cubic Ba1 O6 Sr1 Ti2 (No. 225) was studied in PW91, where its volume equals 13 Å³ per atom.
Within DFT (PBE), orthorhombic Ag2 Ga1 In1 Te4 (No. 40) (-2% equibiaxial strain in (001)) is found to have a volume of 33 Å³ per atom.
Within PBE+D3(BJ), monoclinic S1 Sb4 Te5 (No. 6) (+3% [001] uniaxial strain, lateral dimensions fixed) is found to have a mean distance to the nearest neighbour of 2.914 Å, a shortest distance from Te to its first shell of neighbours of 2.971 Å and a longest distance from Te to its first shell of neighbours of 3.230 Å.
Within rev-vdW-DF2, trigonal As2 Ge2 Te5 (No. 164) (+0.8% equibiaxial strain in (0001)) is found to have a lattice constant a of 4.182 Å, a lattice constant c of 16.53 Å, a density of 6.187 g/cm³, a mean distance to the nearest neighbour of 2.925 Å, a shortest distance from As to its first shell of neighbours of 2.866 Å and a longest distance from As to its first shell of neighbours of 3.036 Å. When unstrained As2 Ge2 Te5 (trigonal, P-3m1) is measured, a = 4.084, c = 17.01 Å and the density is 6.3 g/cm³ (X-ray density).
Within DFT (r2SCAN), Fe3Si (Fm-3m) is found to have a density of states within about 0.2 eV of the Fermi level of 0.725 states/eV per atom, a mean Fermi velocity of 4.078 10⁵ m/s, a spin polarisation near the Fermi level of -43.81 % and a largest spin moment on one atom of 2.647 μB. In experiments on Fe3Si (Fm-3m), the ordered moment is 2.3 μB (D03, for Fe, B site, approximate, neutron diffraction).
orthorhombic Ge1 Te4 Zr1 (No. 36) (-3.6% [001] uniaxial strain, lateral dimensions fixed) was studied in PBE+D3(BJ), where its energy relative to the unstrained cell equals 10.76 meV/atom and its uniaxial stress, positive in tension equals -3.470 GPa.
Within AM05, delta1-MoN is found to have a density of states within about 0.2 eV of the Fermi level of 0.524 states/eV per atom and a mean Fermi velocity of 6.479 10⁵ m/s.
trigonal Se5 Te3 Ti1 W3 (No. 156) was studied in rev-vdW-DF2, where its volume equals 23 Å³ per atom.
Within EAM (force field), rhombohedral Cu1 Ni3 (No. 166) is found to have a volume of 11 Å³ per atom.
GaAlN2 (P3m1) (P3m1 order with 17% unlike pairs) was studied in GW (G0W0@PBE), where its computed band gap equals 3.7 eV.
Within DFT (r2SCAN), B1 AlN is found to have a Poisson's ratio (Hill average) of 0.162, a longitudinal speed of sound in a polycrystal of 12.06 km/s, a transverse speed of sound in a polycrystal of 7.660 km/s and an elastic Debye temperature of 1243 K. Experiment gives AlN (P63mc) a Poisson's ratio of 0.24 (ceramic), a longitudinal speed of sound of 11.27 km/s and a transverse speed of sound of 6360 m/s. Experiment gives AlN (wurtzite, P63mc) a Debye temperature of 1150 K.
klockmannite CuSe (+0.8% equibiaxial strain in (0001)) was studied in DFT (PBEsol), where its volume equals 20 Å³ per atom. Experimentally, unstrained CuSe (P63/mmc) has a volume of 19.31 Å³/atom (diffraction).
rhombohedral Pb1 S1 Sn1 Te1 (No. 160) was studied in DFT (PBE) (remark: without LO-TO splitting), where its highest zone-center phonon frequency equals 223 cm⁻¹.
Within GLLB-SC, monoclinic Al1 B5 Ga1 In1 N8 (No. 6) (-2.25% (001) biaxial strain, out-of-plane dimension fixed) is found to have a hole mass (harmonic mean over directions) of 1.270 m_e.
rhombohedral Ir3 La1 (No. 166) was studied in LAK, where its density of states within about 0.4 eV of the Fermi level equals 0.789 states/eV per atom.
trigonal Al2 As3 Ga4 P3 (No. 156) was studied in SevenNet-l3i5 (machine-learned potential), where its volume equals 22 Å³ per atom.
SnPt2S6 (P-31m) was studied in SevenNet-l3i5+D3(BJ) (machine-learned potential) (remark: without LO-TO splitting), where its highest zone-center phonon frequency equals 318 cm⁻¹.
tetragonal Cs2 F1 I1 (No. 127) was studied in DFT (PBEsol), where its volume equals 39 Å³ per atom.
Within WC, cubic Ba1 Ca3 S1 (No. 221) (remark: doubtful: it includes the strain energy of another functional's geometry) is found to have a formation energy of -0.7 eV per atom.
Within DFT (PBEsol), trigonal Al1 In1 N2 (No. 156) (remark: doubtful) is found to have a static dielectric constant of 11.
Within WC, rhombohedral Ge1 S2 Sn1 (No. 166) is found to have a formation energy of -0.5 eV per atom.
Within r2SCAN+rVV10, rhombohedral Ge2 Sb2 Se6 Sn1 (No. 160) is found to have a density of 5.713 g/cm³, a mean distance to the nearest neighbour of 2.736 Å, a lattice constant a of 3.961 Å, a lattice constant c of 62.97 Å and a mean distance from the Se site to its first shell of neighbours of 2.938 Å.
orthorhombic As3 In7 P1 Sb3 (No. 44) was studied in PET-OMAD-S (machine-learned potential), where its formation energy equals -0.1 eV per atom.
orthorhombic Ag1 As1 S1 (No. 62) was studied in WC, where its volume equals 23 Å³ per atom.